Computed values

When Na3BiSe3 [P213] (at 2 GPa) is calculated with PBE+D3(BJ), the calculated smallest direct gap is 1.866 eV.
We ran HSE06@PBE on NaZnHCl2 [Pmmm] (at 10 GPa) and found that its calculated smallest direct gap is 4.878 eV.
We ran HSE06@PBE on SrAl2ZrO6 [P4/mmm] and found that its calculated smallest direct gap is 4.271 eV.
We ran HSEsol on AlGa2Sc3N6 [Cm, monoclinic] (at 12 gigapascals) and found that its calculated smallest direct gap is 3.270 eV.
We ran PBEsol on ordered Hf0.25Zr0.75Se2 [C2/m, monoclinic] (remark: doubtful: the gap is so narrow that the bands may be crossed or inverted) and found that its calculated smallest direct gap is 0.199 eV.
We ran PBE0 on SiSn [F-43m] (+2% uniaxial strain along [111]) (remark: doubtful: the step to a band edge, which was taken from another method's bands, may not hold here) and found that its calculated smallest direct gap is 1.673 eV.
We ran RPBE on Cr2YLaO6 [R3, rhombohedral] (at 5 gigapascals) and found that its calculated smallest direct gap is 1.609 eV.
We ran PBE on SnSi2O6 [C222, orthorhombic] (at 12 gigapascals) (remark: doubtful) and found that its calculated smallest direct gap is 3.005 eV.
In experiments on MgAl2S4 (Pnma), the optical gap is 4.33 eV (at 13 K, by optical absorption, on a single crystal). We ran LDA on MgAl2S4 (magnesium thioaluminate) [Fd-3m, cubic] and found that its calculated smallest direct gap is 2.388 eV.
When ordered MoS1.25Te0.75 [Pm, monoclinic] (uniaxial strain ∥ [010]: +1%) is calculated with HSE06@PBE, the calculated smallest direct gap is 1.504 eV.
We ran PBE0 on InZnScO4 [R3m, rhombohedral] (uniaxial strain ∥ [11-20]: -1.6%) and found that its calculated smallest direct gap is 4.197 eV.
When ordered Ga2.5Al0.5NP2 [Cm, monoclinic] (uniaxial strain ∥ [010]: -1%) is calculated with HSE06@PBE, the calculated smallest direct gap is 1.034 eV.
We ran GW (G₀W₀@PBE) on ZnSiN2 (zinc silicon nitride) [P3m1, trigonal] and found that its calculated smallest direct gap is 1.776 eV.
We ran r2SCAN0 on BiCl (bismuth monochloride) [C2/m, monoclinic] and found that its calculated smallest direct gap is 1.883 eV.
When Hf3GeO8 [Pmm2, orthorhombic] (at 6 gigapascals) is calculated with HSE06@PBE, the calculated smallest direct gap is 3.833 eV.
Experiment gives WS2 (P63/mmc) a smallest direct gap of 1.97 eV (roughly, as the A exciton's energy, at an unstated temperature, by spectroscopic ellipsometry, on exfoliated multilayer flakes). We ran PBE+D3(BJ) on WS2 (tungsten disulfide) [P6_3/mmc, hexagonal] (uniaxial strain ∥ [1-100]: +1.5%) and found that its calculated smallest direct gap is 1.758 eV.